First-principles data

Ru2Co [P63/mmc] by r²SCAN → density of states within about 0.2 eV of the Fermi level 0.883 states/eV per atom, spin polarisation near the Fermi level -8.65 %, largest spin moment on one atom 1.632 μB
hexagonal Li6CS [P-6m2, #187] by PBE+SOC → density of states within about 0.2 eV of the Fermi level 0.104 states/eV per atom
Heusler FeNi2Si [Fm-3m] by GGA-PBEsol → density of states within about 0.2 eV of the Fermi level 0.835 states/eV per atom, mean Fermi velocity 3.425 10⁵ m/s, spin polarisation near the Fermi level -48.13 %, largest spin moment on one atom 2.641 μB
monoclinic ZrPt2NiGe4 (zirconium platinum nickel germanide) [Pm, #6], uniaxial [010] strain of +1% by r²SCAN → density of states within about 0.2 eV of the Fermi level 0.463 states/eV per atom
Pd [Fm-3m] by GGA-PBEsol → density of states within about 0.2 eV of the Fermi level 2.138 states/eV per atom, mean Fermi velocity 2.964 10⁵ m/s, melting point 1797 K [lab value: melting point = 1825 K (secondary reference point)]
C15 HfZn2 by RPBE → density of states within about 0.2 eV of the Fermi level 1.181 states/eV per atom, shear modulus (Hill average) 62.35 GPa, Young's modulus (Hill average) 155.9 GPa, elastic constant C11 190.4 GPa, elastic constant C12 60.91 GPa, elastic constant C44 60.81 GPa
tetragonal AgCu2AuSn2 intermetallic [I4mm, #107], under biaxial strain of +2% in the (100) plane by GGA-PBE → density of states within about 0.2 eV of the Fermi level 0.343 states/eV per atom, energy relative to the unstrained cell 4.921 meV/atom, mean in-plane stress, positive in tension 1.937 GPa
MoW2GeSi5 [Cm] by r²SCAN → density of states within about 0.2 eV of the Fermi level 0.077 states/eV per atom
TaNbW2 [P2/m], -3% uniaxial strain along [010] by GGA-PBE → density of states within about 0.2 eV of the Fermi level 0.700 states/eV per atom, energy relative to the unstrained cell 10.96 meV/atom, uniaxial stress, positive in tension -7.249 GPa
TiTaVSi6 [P2] by optB86b-vdW → density of states within about 0.2 eV of the Fermi level 0.300 states/eV per atom
monoclinic Hf3ZrC2N2 [C2/m, #12], under biaxial strain of +2.4% in the (001) plane by GGA-PBE → density of states within about 0.2 eV of the Fermi level 0.244 states/eV per atom, energy relative to the unstrained cell 22.64 meV/atom, mean in-plane stress, positive in tension 11.88 GPa
hexagonal MoFeSn intermetallic [P63/mmc, #194] by SCAN → density of states within about 0.2 eV of the Fermi level 0.498 states/eV per atom, largest spin moment on one atom 2.645 μB
Ti4H5 [P-42m] by GGA-PBEsol → density of states within about 0.2 eV of the Fermi level 0.562 states/eV per atom
rhombohedral chromium(III) telluride [R-3, #148] by LDA → density of states within about 0.2 eV of the Fermi level 0.333 states/eV per atom, spin polarisation near the Fermi level 81.55 %, largest spin moment on one atom 3.452 μB [lab value: Cr2Te3 (trigonal, Cr-deficient NiAs-type, P-31c): ordered moment = 2.6 μB (for Cr, neutron diffraction)]
tetragonal CoAgAl intermetallic [I4mm, #107] by GGA-PBE → density of states within about 0.2 eV of the Fermi level 0.470 states/eV per atom, mean Fermi velocity 4.347 10⁵ m/s
tetragonal RuNbN2 (ruthenium niobium nitride) [P4/mmm, #123] by LDA → density of states within about 0.2 eV of the Fermi level 0.559 states/eV per atom, mean Fermi velocity 3.936 10⁵ m/s